Computed values

When TiNb3O8 (space group Immm) is calculated with LDA, the formation enthalpy is -3.13 eV atom⁻¹.
When Sn3Th5 (space group P63/mcm, #193) is calculated with r2SCAN+D3(BJ)+SOC (remark: doubtful: it includes the strain energy of another functional's geometry), the formation enthalpy is -0.58 eV atom⁻¹. When Sn3Th5 (P63/mcm) is measured, the formation enthalpy is -510.4 kJ/mol (298 K, direct synthesis calorimetry).
We ran PET-MAD-S 1.6 (machine-learned potential) on AlH4Tl (space group I4/mcm, #140) and found that its formation enthalpy is 0.10 eV atom⁻¹.
We ran MACE-MPA-0 (machine-learned potential) on AlLu2O6Sc (space group R-3, #148) (R-3 order with 64% unlike pairs) and found that its formation enthalpy is -3.53 eV atom⁻¹.